First-principles data

- BaNb2O6 (space group Pmma), +1.2% biaxial strain in the (001) plane: DFT (PBEsol) volume per atom 14 Å3/atom; vs experimental value: unstrained BaNb2O6 (P21/c): volume = 13.86 Å³/atom (diffraction)
- L12 TiPd3 (space group Pm-3m): HSE12s volume per atom 15 Å3/atom; vs experimental value: volume = 13.94 Å³/atom (diffraction)
- TaNb6Au (space group Amm2): DFT (PBEsol) volume per atom 17 Å3/atom
- NiAs-type niobium(II) sulfide: vdW-DF2 volume per atom 17 Å3/atom; vs experimental value: volume = 15.42 Å³/atom (diffraction)
- neodymium copper oxide (Nd2CuO4) (space group I4/mmm), at 3 gigapascals: DFT (PBEsol) volume per atom 12 Å3/atom; vs experimental value: Nd2CuO4 (I4/mmm) at ambient pressure: volume = 13.57 Å³/atom (293 K, diffraction)
- C8H6I4 (space group P-1), at 3 GPa: PET-OMAD-S+D3(BJ) (machine-learned potential) volume per atom 13 Å3/atom
- Pt5PbP (space group P4/mmm), (110) in-plane biaxial strain of +1.2%: DFT (PBEsol) volume per atom 16 Å3/atom
- Ta2Co3NiSi6 (space group R3m): MACE-MPA-0 (machine-learned potential) volume per atom 14 Å3/atom